Simulation summary

Cr2AlC MAX phase by BLYP → a 2.895 Å, cell parameter along the c axis 12.763 Å; vs experiment: a = 2.86, c = 12.82 Å (H phase)
fluorite-type CoSi2 (Fm-3m, #225) by LAK → heat of formation -0.13 eV per atom; vs experiment: formation enthalpy = -103 kJ/mol, or -0.357 eV/atom
YRh2 (Fd-3m, #227) by B3LYP → heat of formation -0.95 eV per atom; vs experiment: formation enthalpy = -196.2 kJ/mol, or -0.6778 eV/atom (powder, direct synthesis calorimetry at 1473 K)
BaMnF4 (Cmc21, #36) by DFT (PBEsol) → bulk modulus B0 57 GPa
Cs2AgVS4 (Fddd, #70) by DFT (PBE) → heat of formation -1.01 eV per atom
rhombohedral BiFeO3 by vdW-DF2 → bulk modulus B0 82 GPa; vs experiment: bulk modulus = 100 GPa (powder, synchrotron XRD in a diamond anvil cell at room temperature)
SbSeI (Pnma, #62) by r²SCANh (remark: the highest polar mode's) → ωTO(Γ) 228 cm-1
Cs3As (P63cm, #185) by r²SCANh → a 10.848 Å, cell parameter along the c axis 11.244 Å; vs experiment: a = 10.783, c = 11.147 Å (single crystal, 293 K, single-crystal X-ray diffraction)
BiCdO2Cl (P21/m, #11) by DFT (r2SCAN) → heat of formation -1.38 eV per atom
YCl3 (C2/m) by hybrid DFT (HSE06) → calculated minimum direct band gap 6.53 eV
perovskite GdScO3, r2SCAN-optimized structure by LC-ωPBE → calculated bandgap energy 11.69 eV
AlB2-type MnB2 by optB88-vdW → a 2.991 Å, cell parameter along the c axis 2.993 Å; vs experiment: a = 3.009, c = 3.037 Å (hexagonal)
2H-MoSe2 by RPBE (remark: it relaxed far from the starting structure; of the electrons alone, at long wavelengths) → RI 3.07, Δn 1.91; vs experiment: refractive index = 4.93 (2H, at 590 nm, Kramers-Kronig reflectivity), size of the birefringence = 1.44 (layered, uniaxial, at 1550 nm, optically negative, spectroscopic ellipsometry)
CsCl-type CsBr (Pm-3m, #221), geometry from r2SCAN plus rVV10 nonlocal correlation by r²SCANh → calculated bandgap energy 5.99 eV; vs experiment: band gap = 7.3 eV
rock-salt LaN by BLYP → mean atomic volume 19.4 Å3/atom; vs experiment: volume = 18.30 Å³/atom (diffraction)
zero-dimensional perovskite Cs4PbBr6 by DFT-LDA → a 13.218 Å, cell parameter along the c axis 16.797 Å; vs experiment: a = 13.719, c = 17.308 Å (trigonal zero-dimensional halide, powder, 298 K, hexagonal setting, synchrotron XRD)
orthorhombic CsPbBr3 (Pnma) by revPBE → bulk modulus B0 14 GPa; vs experiment: bulk modulus = 17.5 GPa (orthorhombic perovskite, 300 K, high-pressure synchrotron powder XRD)
PbVO2(SeO3)F (Pbca, #61) by DFT (PBEsol) → calculated minimum direct band gap 2.69 eV
Ce8Sb2S15 (I41cd) by DFT-LDA → mean atomic volume 22.2 Å3/atom; vs experiment: volume = 24.67 Å³/atom (293 K, diffraction)
cubic Sc2O3 by r²SCANh (remark: of the electrons alone, at long wavelengths) → RI 2.01, Δn 0.000; vs experiment: refractive index = 1.99
orthorhombic SiS2 (Ibam) by MACE-MPA-0 (a learned potential that was trained on PBE), at its own relaxed structure and not DFT's → heat of formation -0.68 eV per atom; vs experiment: formation enthalpy = -250.6 kJ/mol (298 K)
1T-NiTe2 (P-3m1, #164) by BLYP → mean atomic volume 26.9 Å3/atom; vs experiment: volume = 22.94 Å³/atom (diffraction)
danburite (CaSi2B2O8) by r²SCAN0 → heat of formation -3.06 eV per atom
zircon-type YAsO4, r2SCAN-optimized structure by B3LYP → calculated bandgap energy 6.36 eV